First-principles data

- orthorhombic Ti2PoO6 (space group Pnma, orthorhombic): HSE06 (remark: without LO-TO splitting) top zone-centre optical mode 877 cm-1
- Li2Cd3Te4 (space group P-43m): r²SCAN+rVV10 (remark: without LO-TO splitting) top zone-centre optical mode 292 cm-1
- cubic Ba2MnTiO6 (space group Fm-3m, cubic): r²SCAN+U (remark: without LO-TO splitting) top zone-centre optical mode 706 cm-1
- tetragonal CsTl4Al5Ge5O20 (space group P-4, tetragonal): HSE06 (remark: without LO-TO splitting) top zone-centre optical mode 974 cm-1
- LuPO4 (space group Cmcm): r2SCAN (remark: without LO-TO splitting) top zone-centre optical mode 1098 cm-1; vs experiment: LuPO4 (I41/amd): highest zone-centre phonon = 1067 cm⁻¹ (295 K, micro-Raman)
- triclinic MgTiV2O8 (space group P-1, triclinic): r²SCAN+U (remark: without LO-TO splitting) top zone-centre optical mode 1002 cm-1
- CaGeTe2 (space group R-3m): r²SCAN+rVV10 (remark: without LO-TO splitting) top zone-centre optical mode 199 cm-1
- orthorhombic ScAsO4 (scandium arsenate) (space group Cmcm, orthorhombic): r2SCAN (remark: without LO-TO splitting) top zone-centre optical mode 922 cm-1
- triclinic ordered Sr2Ge0.5Si0.5B2O7 (space group P1, triclinic): r2SCAN (remark: without LO-TO splitting) top zone-centre optical mode 1412 cm-1
- Hf2TiNb3O9N3 (space group P21): HSE06 (remark: without LO-TO splitting) top zone-centre optical mode 822 cm-1
- rhombohedral Li4LuSc3C2O4 (space group R3m, rhombohedral): r2SCAN (remark: without LO-TO splitting) top zone-centre optical mode 703 cm-1
- monoclinic Zn3Te2S (space group P2_1, monoclinic): r²SCANh (remark: without LO-TO splitting) top zone-centre optical mode 301 cm-1
- LuBO3 (space group P63/m): PBE0 (remark: without LO-TO splitting) top zone-centre optical mode 1256 cm-1
- tetragonal Ga4SiTe4 (space group I-4, tetragonal): HSEsol (remark: without LO-TO splitting) top zone-centre optical mode 387 cm-1
- tetragonal NaBa4Ga2B8O18Br3 (space group P4_2nm, tetragonal): r2SCAN (remark: without LO-TO splitting) top zone-centre optical mode 1431 cm-1
- orthorhombic KLiHfO3 (space group Cmcm, orthorhombic): r²SCANh (remark: without LO-TO splitting) top zone-centre optical mode 737 cm-1
- triclinic HgTi2O5 (space group P-1, triclinic): r²SCANh (remark: without LO-TO splitting) top zone-centre optical mode 884 cm-1
- tetragonal Nb3V5O20 (space group P4, tetragonal): r²SCAN+U (remark: without LO-TO splitting) top zone-centre optical mode 1030 cm-1
- rhombohedral Si17C18 (space group R3, rhombohedral): r2SCAN (remark: without LO-TO splitting) top zone-centre optical mode 952 cm-1
- cubic ZnS (zinc sulfide) (space group Pa-3, cubic): HSE06 (remark: without LO-TO splitting) top zone-centre optical mode 341 cm-1; vs experiment: ZnS (F-43m): highest zone-centre phonon = 277.5 cm⁻¹ (16 K, Raman scattering)
- rocksalt aluminum nitride: r²SCANh (remark: without LO-TO splitting) top zone-centre optical mode 474 cm-1; vs experiment: AlN (F-43m): highest zone-centre phonon = 646 cm⁻¹ (film, infrared spectroscopic ellipsometry)
- trirutile zinc tantalate: r²SCANh (remark: without LO-TO splitting) top zone-centre optical mode 906 cm-1
- trigonal ordered CuSn0.5Si0.5Se2 (space group P3_121, trigonal): r²SCANh (remark: without LO-TO splitting) top zone-centre optical mode 426 cm-1
- trigonal Ca5Ta4O15 (space group P-3c1, trigonal): r²SCANh (remark: without LO-TO splitting) top zone-centre optical mode 945 cm-1
- Ta2Mo2O11 (space group C2/m): r2SCAN (remark: without LO-TO splitting) top zone-centre optical mode 1046 cm-1
- tetragonal MgAu2O4 (space group I4_1/a, tetragonal): r²SCANh (remark: without LO-TO splitting) top zone-centre optical mode 653 cm-1
- tetragonal Sr3P2 (strontium phosphide) (space group I-42d, tetragonal): r²SCAN+rVV10 (remark: without LO-TO splitting) top zone-centre optical mode 282 cm-1
- orthorhombic LaTiO2N (lanthanum titanium oxynitride) (space group Ima2, orthorhombic): r2SCAN (remark: without LO-TO splitting) top zone-centre optical mode 842 cm-1
- triclinic BaGa3AlThN6 (space group P1, triclinic): r2SCAN (remark: without LO-TO splitting) top zone-centre optical mode 819 cm-1
- NaNbO3 (space group P-31c): r²SCANh (remark: without LO-TO splitting) top zone-centre optical mode 764 cm-1
- orthorhombic MgMnS2 (space group Pmn2_1, orthorhombic): r²SCAN+rVV10 (remark: without LO-TO splitting) top zone-centre optical mode 371 cm-1
- FeTi2NbO8 (space group Amm2): r²SCAN+U (remark: without LO-TO splitting) top zone-centre optical mode 827 cm-1